DFT results

Within DFT (PBE), Li_i[0] in rhombohedral perovskite lanthanum chromite (30-atom cell, from the pure elements) is found to have a ΔE_f of 2.51 eV.

InGaP6O18 (P1) was studied in MACE-MPA-0+D3(BJ) (machine-learned potential), where its shear sound speed (polycrystalline) equals 3.511 km/s and its elastic-constant Debye temperature T_D equals 493.5 K.

Within optB86b-vdW, TaTiNb2O8 (Pmmm) (remark: doubtful: it includes the strain energy of another functional's geometry) is found to have a ΔH_f of -2.83 eV atom⁻¹.

A (110)-oriented surface of gallium antimonide (GaSb) (6.6 Å film) was studied in DFT (PBE), where its electron affinity equals 4.47 eV. When the (110) surface of GaSb (F-43m) is measured, the electron affinity is 4.06 eV (single crystal, (110) face, photoelectric threshold minus gap).

Within r2SCAN meta-GGA, a (11-20)-oriented surface of Ga5P4As (R3m) (7.9 Å film) (remark: doubtful: it includes the strain energy of another functional's geometry) is found to have a γ_surf of 0.84 J m-2.

Within r2SCAN meta-GGA, Sn_Ga in a sheet of GaTeCl (1 in 12) is found to have a total magnetic moment per cell of 1 μ_B and a largest single-site spin moment (m_max) of 0.156 μ_B.

Within DFT (PBE), the (0001) surface of hcp Rh (P63/mmc) (4.4 Å film) is found to have an electronic density of states near the Fermi level (within about 0.2 eV) of 1.931 states/eV per atom.

A 2D sheet of 1T-tin disulfide (3 layers) was studied in TPSS, where its E_vac − E_VBM equals 6.74 eV. Measurements on SnS2 (P-3m1) find an ionisation energy of 6.44 eV (single crystal, 300 K, slight surface contamination, possible band bending, XPS).

A (100)-oriented surface of ferroelectric orthorhombic zirconia (5.3 Å film) was studied in HSE06@PBE (remark: doubtful: the cells may differ in a second way, such as a distortion that only some of them made, so their differences needn't come from the stated change), where its calculated band-gap energy equals 5.63 eV. In the lab, bulk ZrO2 (phase not stated) shows a band gap of 5.8 eV (indirect).

A (11-20)-oriented surface of CoNiSi4 (R-3m) (3.8 Å film) was studied in DFT (PBE), where its electronic density of states near the Fermi level (within about 0.2 eV) equals 0.497 states/eV per atom.

Within HSE06+D4, the (11-20) surface of CuInPI (R3m) (14.5 Å film) is found to have a calculated E_g (direct) of 1.812 eV.

A (110)-oriented surface of rutile germanium dioxide (12.5 Å film) was studied in HSE06@PBE, where its calculated E_g (direct) equals 3.237 eV. In experiments on bulk GeO2 (rutile, P42/mnm), the band gap is 4.68 eV (10 K, optical absorption).

Within DFT-LDA, a (11-20)-oriented surface of AgInSn (P3m1) (5.0 Å film) (remark: doubtful) is found to have an electronic density of states near the Fermi level (within about 0.2 eV) of 0.429 states/eV per atom.

The (11-20) surface of BeTiB (P-6m2) (6.6 Å film) was studied in DFT-LDA (remark: doubtful: it includes the strain energy of another functional's geometry), where its γ_surf equals 3.60 J m-2.

Within PBE+D3(BJ), P_S (3-fold site) in antimony trisulfide (Sb2S3) (C2/m) (1 in 18) is found to have a length of lattice vector a of 14.07 Å, a b of 3.795 Å, a unit-cell parameter c of 8.724 Å, a mean dopant–neighbour distance over the 3 closest atoms of 2.595 Å and a volumetric strain based on volume per atom of -2.641 %.

Within HSE06+D3(BJ), the (11-20) surface of HgCd2S2Se (P3m1) (4.2 Å film) is found to have a calculated band-gap energy of 2.63 eV.

A 2D sheet of tolbachite (copper(II) chloride) (1 layer) was studied in DFT (PBE), where its magnetic moment equals 0.33 Bohr magnetons per atom.

Sc_Mo (next to 6 S) in MoSSe (P-6m2) (1 in 8) was studied in PBE0, where its largest single-site spin moment (m_max) equals 0.217 μ_B.

A sheet of BN (Fmm2) (3 layers) was studied in r2SCAN meta-GGA, where its conduction-band effective mass equals 0.42 m₀.

Within DFT (PBE), a (001)-oriented surface of rutile magnesium fluoride (P42/mnm) (7.7 Å film) is found to have an E_vac − E_VBM of 7.79 eV.

Ga4AlAs5 (R3m) was studied in PET-OMat-S (machine-learned potential) (remark: without LO-TO splitting), where its highest phonon wavenumber at q = 0 (without LO–TO splitting) equals 357 1/cm.

Within PBE+D3, a 2D sheet of aluminum phosphide (AlP) is found to have an E_vac − E_VBM of 5.25 eV.

Within DFT (PBEsol), a neutral C vacancy in Ti2CN (R-3m) (28-atom cell) is found to have an electronic density of states near the Fermi level (within about 0.4 eV) of 0.315 states/eV per atom.

Within DFT-LDA, a (110)-oriented surface of aluminum antimonide (AlSb) (13.1 Å film) is found to have an E_vac − E_VBM of 5.04 eV. When the (110) surface of AlSb (F-43m) is measured, the ionisation energy is 5.22 eV ((110) face).